DFT results

At the DFT-PBEsol level, TiMoRu2 (space group P4/mmm) shows an elastic constant C$_{13}$ of 211.5 GPa, an elastic constant C$_{33}$ of 367.5 GPa and an elastic constant C$_{44}$ of 117.8 GPa.

According to rVV10, trigonal Ge$_{2}$Sc$_{2}$Te$_{5}$ (space group P$\bar{3}$m1, no. 164) has an elastic constant C$_{13}$ of 20.48 GPa, an elastic constant C$_{33}$ of 54.94 GPa, an elastic constant C$_{44}$ of 16.94 GPa and a Voigt-Reuss-Hill Poisson ratio ν$_{VRH}$ of 0.258.

At the DFT-PBEsol level, hexagonal PW (space group P$\bar{6}$m2, no. 187) shows an elastic constant C$_{13}$ of 187.0 GPa, an elastic constant C$_{33}$ of 549.0 GPa, an elastic constant C$_{44}$ of 190.7 GPa, a Voigt-Reuss-Hill Poisson ratio ν$_{VRH}$ of 0.254, a longitudinal wave velocity of the polycrystalline aggregate of 6.085 km s⁻¹ and an isotropic aggregate V$_{S}$ of 3.493 km s⁻¹.

According to DFT-r2SCAN, trigonal Al$_{2}$As$_{3}$In (space group P3m1, no. 156) has an elastic constant C$_{13}$ of 35.90 GPa, an elastic constant C$_{33}$ of 139.7 GPa, an elastic constant C$_{44}$ of 33.73 GPa, a Voigt-Reuss-Hill Poisson ratio ν$_{VRH}$ of 0.265, an empirically estimated Vickers hardness of 5.822 GPa and a longitudinal wave velocity of the polycrystalline aggregate of 5.225 km s⁻¹.

At the DFT (LDA) level, delafossite AlAuO$_{2}$ (space group R$\bar{3}$m, no. 166) shows an elastic constant C$_{13}$ of 117.1 GPa, an elastic constant C$_{33}$ of 552.1 GPa, an elastic constant C$_{44}$ of 35.91 GPa, a Voigt-Reuss-Hill Poisson ratio ν$_{VRH}$ of 0.330, a longitudinal wave velocity of the polycrystalline aggregate of 5.665 km s⁻¹ and an isotropic aggregate V$_{S}$ of 2.854 km s⁻¹.

According to GFN1-xTB (tight binding), B2NP (space group R3m) has an elastic constant C$_{13}$ of 94.00 GPa, an elastic constant C$_{33}$ of 579.8 GPa, an elastic constant C$_{44}$ of 161.2 GPa, a Voigt-Reuss-Hill Poisson ratio ν$_{VRH}$ of 0.184, an empirically estimated Vickers hardness of 25.79 GPa and a longitudinal wave velocity of the polycrystalline aggregate of 11.97 km s⁻¹.

According to DFT-PBEsol, HgPbS2 (space group P4/mmm) has an elastic constant C$_{13}$ of 37.87 GPa, an elastic constant C$_{33}$ of 126.0 GPa, an elastic constant C$_{44}$ of 17.37 GPa, a Voigt-Reuss-Hill Poisson ratio ν$_{VRH}$ of 0.332, a longitudinal wave velocity of the polycrystalline aggregate of 3.419 km s⁻¹ and an isotropic aggregate V$_{S}$ of 1.716 km s⁻¹.

According to PBE+D3(BJ), trigonal PtSe$_{2}$ (space group P$\bar{3}$m1, no. 164) (cell parameters taken from PtS$_{2}$) has an elastic constant C$_{13}$ of 115.0 GPa, an elastic constant C$_{33}$ of 157.6 GPa, an elastic constant C$_{44}$ of 104.4 GPa and a Voigt-Reuss-Hill Poisson ratio ν$_{VRH}$ of 0.311. In the lab, PtSe2 (layered, P-3m1) shows a C33 of 31.8 GPa (film, low-frequency Raman and coherent phonon spectroscopy).

At the DFT (LDA) level, tetragonal AlGa$_{2}$P$_{3}$ (space group I$\bar{4}$m2, no. 119) shows an elastic constant C$_{13}$ of 64.51 GPa, an elastic constant C$_{33}$ of 139.1 GPa, an elastic constant C$_{44}$ of 68.03 GPa, a Voigt-Reuss-Hill Poisson ratio ν$_{VRH}$ of 0.250, an empirically estimated Vickers hardness of 8.108 GPa and a longitudinal wave velocity of the polycrystalline aggregate of 6.670 km s⁻¹.

At the PBE+D3 level, Al2AsSb (space group P-4m2) shows an elastic constant C$_{13}$ of 44.24 GPa, an elastic constant C$_{33}$ of 90.39 GPa, an elastic constant C$_{44}$ of 43.73 GPa, a Voigt-Reuss-Hill Poisson ratio ν$_{VRH}$ of 0.260, an empirically estimated Vickers hardness of 5.149 GPa and a longitudinal wave velocity of the polycrystalline aggregate of 5.154 km s⁻¹.

According to DFT-PBE, FeSi2 (space group P4/mmm) has an elastic constant C$_{13}$ of 98.25 GPa, an elastic constant C$_{33}$ of 454.6 GPa, an elastic constant C$_{44}$ of 115.2 GPa, a Voigt-Reuss-Hill Poisson ratio ν$_{VRH}$ of 0.224, a longitudinal wave velocity of the polycrystalline aggregate of 8.384 km s⁻¹ and an isotropic aggregate V$_{S}$ of 5.001 km s⁻¹.

At the RPBE level, trigonal BeCdSSe (space group P3m1, no. 156) shows an elastic constant C$_{13}$ of 38.05 GPa, an elastic constant C$_{33}$ of 146.5 GPa, an elastic constant C$_{44}$ of 21.65 GPa, a Voigt-Reuss-Hill Poisson ratio ν$_{VRH}$ of 0.322, a longitudinal wave velocity of the polycrystalline aggregate of 4.465 km s⁻¹ and an isotropic aggregate V$_{S}$ of 2.288 km s⁻¹.

According to PBE+D3(BJ), trigonal BrPTi (space group P3m1, no. 156) has an elastic constant C$_{13}$ of 8.40 GPa, an elastic constant C$_{33}$ of 51.58 GPa, an elastic constant C$_{44}$ of 13.91 GPa and a Voigt-Reuss-Hill Poisson ratio ν$_{VRH}$ of 0.209.

At the DFT (LDA) level, trigonal AlO$_{3}$Y (space group P3m1, no. 156) shows an elastic constant C$_{13}$ of 77.35 GPa, an elastic constant C$_{33}$ of 93.97 GPa, an elastic constant C$_{44}$ of 66.04 GPa, a Voigt-Reuss-Hill Poisson ratio ν$_{VRH}$ of 0.376, a longitudinal wave velocity of the polycrystalline aggregate of 5.742 km s⁻¹ and an isotropic aggregate V$_{S}$ of 2.560 km s⁻¹. In the lab, AlO3Y (perovskite structure, Pnma) shows a longitudinal speed of sound of 8.12 km/s (polycrystal) and a transverse speed of sound of 4.57 km/s (polycrystal).

According to PBE+D3(BJ), trigonal S$_{2}$Ti (space group P$\bar{3}$m1, no. 164) has an elastic constant C$_{13}$ of 12.29 GPa, an elastic constant C$_{33}$ of 58.01 GPa, an elastic constant C$_{44}$ of 21.09 GPa and a Voigt-Reuss-Hill Poisson ratio ν$_{VRH}$ of 0.193.

According to DFT-PBEsol, tetragonal PdPt (space group P4/mmm, no. 123) (cell parameters taken from NiPt) has an elastic constant C$_{13}$ of 459.4 GPa, an elastic constant C$_{33}$ of 592.0 GPa, an elastic constant C$_{44}$ of 216.2 GPa, a Voigt-Reuss-Hill Poisson ratio ν$_{VRH}$ of 0.379, a longitudinal wave velocity of the polycrystalline aggregate of 5.850 km s⁻¹ and an isotropic aggregate V$_{S}$ of 2.587 km s⁻¹.